Simulation summary

In the lab, Ca5Si2N6 (C2/m) shows a volume of 14.34 Å³/atom (293 K, diffraction). When Ca₅Si₂N₆ (C2/m) is calculated with r2SCAN meta-GGA, the mean atomic volume is 14.1 Å³/atom.
When NiAlTeO6 (P1) is calculated with r2SCAN+U, the calculated VBM–CBM gap is 0.30 eV.
When the (112) surface of Fe13Ge2 (C2/m) is calculated with r2SCAN meta-GGA, the surface energy per unit area is 2.26 J/m².
When HoICl₂ (C2/m) is calculated with r2SCAN+rVV10, the mean atomic volume is 33.7 Å³/atom.